[r2SCAN] NaAg4As2 [R-3m]: ΔH_f = -0.09 eV atom⁻¹
[HSE06] Ba₆Hf₄O₁₃(OH)₂ [P1, no. 1]: cell volume per atom = 15.0 Å3/atom
[HSE06] AgAsO₃ [R3̄, no. 148]: theoretical minimum vertical gap between the valence and conduction bands = 2.21 eV
[r2SCAN] LaHfNbO₆ [Imm2, no. 44]: cell volume per atom = 11.8 Å3/atom
[HSE06] KLaMg₇As₆ [R3, no. 146]: theoretical minimum vertical gap between the valence and conduction bands = 2.01 eV
[r2SCAN] MnFe3Si2 [P-3m1]: cell volume per atom = 10.6 Å3/atom
[r2SCAN+rVV10] Hf2F [R-3m]: net spin moment = 0.00 Bohr magnetons per atom
[r2SCAN+rVV10] Cs2GeI2Br2 [I4/mmm]: cell volume per atom = 40.9 Å3/atom
[r2SCAN] Zr₃Os [Cmcm, no. 63]: net spin moment = 0.00 Bohr magnetons per atom
[r2SCAN+rVV10] K₃TcNCl₄ [P4/mmm, no. 123]: ΔH_f = -1.53 eV atom⁻¹
[HSE06] CsNaCdTe₂ [I4̄m2, no. 119]: theoretical bandgap energy = 1.99 eV
[r2SCAN+rVV10] LuWN₃ [Pmc2₁, no. 26]: cell volume per atom = 11.6 Å3/atom
[r2SCAN] Rb₂Sn₂O₃ [R3̄m, no. 166]: cell volume per atom = 23.4 Å3/atom [experiment: volume = 23.07 Å³/atom (diffraction)]
[PBE] MnHfTaO₆ [P4₂nm, no. 102]: ΔH_f = -2.67 eV atom⁻¹
[r2SCAN] Co₂Ni₂B [Ibam, no. 72]: cell volume per atom = 9.6 Å3/atom
[PBE] Ni3Si5B [P3m1]: density ρ = 4.85 g/cc, energy relative to the most stable decomposition products = 154 meV per atom, crystal binding energy relative to isolated atoms = 5.01 eV atom⁻¹, density of states at the Fermi energy = 0.19 per eV per atom